DFT results

Crystal	Space group	System	Method	Remark	Result	measured
Ca2InTaO6	I4/m, No. 87	-	r²SCAN	-	ρ 6.135 g/cm3; ⟨dNN⟩ 2.088 Å; cell length a 5.604 Å; length of lattice vector c 8.135 Å; Ca-site bond length averaged over the 8 nearest neighbours 2.635 Å	-
TiPdSi2	P2_1/m, No. 11	+1.6% biaxial strain parallel to (100)	GGA-PBE	-	longest Ti–neighbour distance in the first coordination sphere 2.792 Å; (100) out-of-plane strain -1.641 %	-
InPO4	Pnma, No. 62	-	DFT-LDA	-	calculated Eg^dir 3.018 eV	-
La4N3F3	P2/m	-3% biaxial strain in the (001) plane	r²SCAN	-	electron effective mass 0.68 m₀	-
TaSbSe5	I4mm, No. 107	-	GGA-PBEsol	-	atomic volume 44.7 Å³ per atom	-
BaYMn2O5	P4/nmm, No. 129	-	PBE+U	-	magnetic moment 0.00 μ_B/atom	saturation moment per atom 0.1056 μB (powder, magnetization)
Ge4O5	I4/m	-	GGA-PBE	-	ρ 4.620 g/cm3; ⟨dNN⟩ 1.989 Å; cell length a 8.444 Å; length of lattice vector c 3.735 Å; Ge-site bond length averaged over the 6 nearest neighbours 2.410 Å	-
Al2NP	P3m1, No. 156	-1% biaxial strain parallel to (0001)	DFT-LDA	without LO-TO splitting	highest-frequency Γ mode without LO–TO splitting 651 cm^-1	-